DFT results

IrCu₂Mn₃Si₆ (space group C2/m, no. 12); HSE; formation energy: 0.3 eV/atom
SnNiCu₂ (space group P4/nmm, no. 129); GGA-PBEsol; formation energy: -0.1 eV/atom; vs observed: SnNiCu2 (alloy, Fm-3m): formation enthalpy = -56.39 kJ/mol (298 K, tin solution drop calorimetry)
LaHBrI (space group P-3m1, no. 164); r²SCAN (remark: doubtful: it includes the strain energy of another functional's geometry); formation energy: -1.8 eV/atom
Ta2Ag3 (space group I4/mmm); HSE (remark: doubtful: it includes the strain energy of another functional's geometry); formation energy: 0.4 eV/atom
Ni₂VGe (space group P2₁/m, no. 11); RPA@r²SCAN; formation energy: -0.2 eV/atom
ordered CdSe₀.₄Te₀.₆ (space group Immm, no. 71); PET-OMat-S (machine-learned potential); formation energy: -0.4 eV/atom
Ir₂CoMgB (space group P4/mmm, no. 123); GGA-PBEsol; formation energy: -0.2 eV/atom
In6GaAs7 (space group R3); HSE; formation energy: -0.4 eV/atom
Sn₂TaS₆ (space group C2/m, no. 12); r²SCAN (remark: doubtful: it includes the strain energy of another functional's geometry); formation energy: -0.7 eV/atom
NiPdCo₂Mn₄ (space group Amm2, no. 38); HSE (remark: doubtful: it includes the strain energy of another functional's geometry); formation energy: -0.3 eV/atom
FeGa2 (space group P4/mmm); SCAN (remark: not the ground state; doubtful: it includes the strain energy of another functional's geometry); formation energy: -0.1 eV/atom
WV (space group R-3m, no. 166); MACE-MPA-0 (machine-learned potential); formation energy: 0.3 eV/atom